Simulation summary

| compound | symmetry | system | theory | remark | result | measured |
|---|---|---|---|---|---|---|
| Zr<sub>2</sub>TaNbGe<sub>2</sub> | Immm | under biaxial strain of -2.4% in the (001) plane | r²SCAN | doubtful: the average over energy may be far from the value at the Fermi level itself, and can even change the other way | density of states within about 0.2 eV of the Fermi energy 0.424 states/eV per atom | - |
| HfSn<sub>2</sub> | Cmcm | applied [001]–[010] shear of +4.5% | GGA-PBEsol | - | density of states within about 0.2 eV of the Fermi energy 0.373 states/eV per atom; energy relative to the unstrained structure 6.570 meV/atom; shear stress component 2.054 GPa | - |
| rubidium indium molybdate | P-3m1 | - | r²SCAN | - | volume per atom 19 Å^3/atom | volume 18.62 Å³/atom (diffraction) |
| Ba<sub>4</sub>WSnO<sub>8</sub> | P4/mmm | - | WC | doubtful: it includes the strain energy of another functional's geometry | enthalpy of formation -2.5 eV atom⁻¹ | - |
| Mg<sub>2</sub>CdS<sub>2</sub>Te | P3m1 | - | SevenNet-0 (machine-learned potential) | - | enthalpy of formation -0.9 eV atom⁻¹ | - |
| Ba<sub>2</sub>ScBiZr<sub>2</sub>O<sub>9</sub> | Cmmm | - | GGA-PBEsol | - | volume per atom 14 Å^3/atom | - |
| ordered MgTe<sub>0.2</sub>Se<sub>0.8</sub> | Immm | - | r²SCAN | - | direction-averaged hole mass m<sub>h</sub> (harmonic mean) 0.453 m₀ | - |
| Ag<sub>4</sub>Hg<sub>5</sub>Al | P4/mmm | - | MACE-MPA-0 (machine-learned potential) | - | volume per atom 20 Å^3/atom | - |